HfNiGa (P-62m) was studied in r²SCAN, where its E_form equals -0.67 eV per atom.

orthorhombic BaSi2 (Pnma) was studied in r²SCAN, where its E_form equals -0.46 eV per atom. Experiment gives it a formation enthalpy of -140 kJ/mol (powder, Knudsen effusion vapour pressures).

Within r²SCAN, BaPd5 (P6/mmm) is found to have an E_form of -0.36 eV per atom.

Within r2SCAN+rVV10, Zr2Ta3Ge4 (P2_1/c) is found to have an E_form of -0.70 eV per atom.

Within r²SCAN, cubic perovskite BaNbO3 (Pm-3m) is found to have an E_form of -3.12 eV per atom.

DyRu2Si2 (I4/mmm) was studied in r²SCAN, where its E_form equals -0.98 eV per atom.

Sc4TiN5 (Immm) was studied in r²SCAN, where its E_form equals -2.13 eV per atom.

ZnIn2TeS3 (Pm) was studied in r2SCAN+rVV10, where its E_form equals -0.68 eV per atom.

Within r²SCAN, TiNb5C4 (C2/m) is found to have an E_form of -0.71 eV per atom.

Dy2Sc3S6 (C2/m) was studied in r²SCAN, where its E_form equals -2.28 eV per atom.

Within r²SCAN, Ac5Tc2O12 (C2/m) is found to have an E_form of -3.04 eV per atom.

Within r²SCAN, Zn2Ge3O8 (P4_332) is found to have an E_form of -1.78 eV per atom.

La4Ru (Pbcm) was studied in r²SCAN, where its E_form equals -0.17 eV per atom.

Within r²SCAN, cubic strontium disilicide is found to have an E_form of -0.42 eV per atom. When SrSi2 (I41/amd) is measured, the formation enthalpy is -120.9 kJ/mol (298 K, Knudsen effusion mass spectrometry and weight loss).

Sr3RhZn3 (C2/m) was studied in r2SCAN+rVV10, where its E_form equals -0.28 eV per atom.

Ho2Ni2Pb (Cmmm) was studied in r²SCAN, where its E_form equals -0.55 eV per atom.